Within r²SCAN, ordered GaAs0.75P0.25 [No. 215] is found to have a C11 of 123 GPa, a C12 of 52.6 GPa and a C44 of 63.3 GPa.
NpCs2F8 [No. 139] was studied in r2SCAN+U, where its average Bader volume of Cs equals 35.8 Å3, its average Bader volume of Np equals 13.2 Å3 and its average Bader volume of F equals 15.6 Å3.
Within r2SCAN+U, CoEr2BaO5 [No. 62] is found to have a nearest-neighbour Co–O distance of 2.00 Å, a nearest-neighbour Er–O distance of 2.27 Å and a nearest-neighbour Ba–O distance of 2.70 Å.
CuFe2MnN [No. 123] was studied in r²SCAN, where its unscreened Drude ħω_p equals 3.21 eV, its lowest unscreened intraband plasma energy over electric-field directions equals 3.00 eV, its energy of the lowest plasmon mode equals 12.39 eV, its solar-weighted absorptance of an optically thick sample equals 50 %, its luminous transmittance of a 10 nm thick film equals 28 % and its hyperbolic bandwidth equals 0.00 eV.
Within r2SCAN shifted to the HSE06 gap+SOC, BiBaNa [No. 189] is found to have a zero-frequency electronic refractive index of 3.30, an electronic dielectric constant of 10.9, a refractive index at 589 nm of 3.84, a double refraction at long wavelengths of 0.035, a birefringence (λ = 589 nm) of 0.338 and a direct absorption onset at α = 1 μm⁻¹ of 0.75 eV.
Ni6Ce3Si2 [No. 229] was studied in r²SCAN, where its computed VBM–CBM gap equals 0.00 eV.
Within r2SCAN shifted to the HSE06 gap, Li5PSe4F2 [No. 38] is found to have a computed offset of the absorption onset above the band gap of 0.55 eV, a direct absorption onset at α = 10 μm⁻¹ of 3.41 eV, a linear absorption coefficient (direct transitions, 589 nm) of 0.00 per μm and a theoretical maximum power conversion efficiency of a 0.5 μm thick solar cell from direct absorption of 7.4 %.
Within r²SCAN, PdGd2Si3 [No. 191] is found to have a density of states at the Fermi level of 0.37 per eV per atom.
HfNb2Ga [Cmcm] was studied in r²SCAN, where its average Bader volume of Hf equals 16.5 Å3, its average Bader volume of Nb equals 17.7 Å3 and its average Bader volume of Ga equals 21.6 Å3.
Ta3MnMg4N8 [No. 166] was studied in r²SCAN, where its total DOS at the Fermi energy calculated with SOC equals 0.29 per eV per atom and its cohesive energy Ec including the spin-orbit interaction equals 5.62 eV atom⁻¹.
AgBaF6 [No. 2] was studied in HSE, where its computed VBM–CBM gap equals 2.18 eV.
Within r²SCAN, BaYb6Si7O24 [P21/m] is found to have an atomic volume of 12.9 A^3/atom. Experiment gives BaYb6Si7O24 (P21/m) a volume of 12.92 Å³/atom (diffraction).
Within r²SCAN, Pd14RhMn [No. 38] is found to have a net magnetization of 0.68 μ_B/atom.
Co5Ba2P4 [No. 12] was studied in r²SCAN, where its logarithmic volume derivative of the magnetic moment equals 6.66 and its bulk modulus equals 89.1 GPa.
Pt4Sr3Sb4 [No. 71] was studied in r2SCAN+rVV10, where its L* equals 74, its CIE 1976 a* coordinate equals 5, its b* coordinate in CIELAB colour space equals 9 and its chroma C* equals 10.
IrScLaO6 [No. 163] was studied in r²SCAN, where its zz component of the La electric-field-gradient tensor in its principal axis system equals -7.39 ×10²¹ V/m², its ηQ(La) equals 0.06, its magnitude of the La quadrupole coupling constant equals 36.8 MHz, its highest ν_NQR(La) equals 7.88 MHz, its zz component of the Sc electric-field-gradient tensor in its principal axis system equals 1.65 ×10²¹ V/m² and its ηQ(Sc) equals 0.08.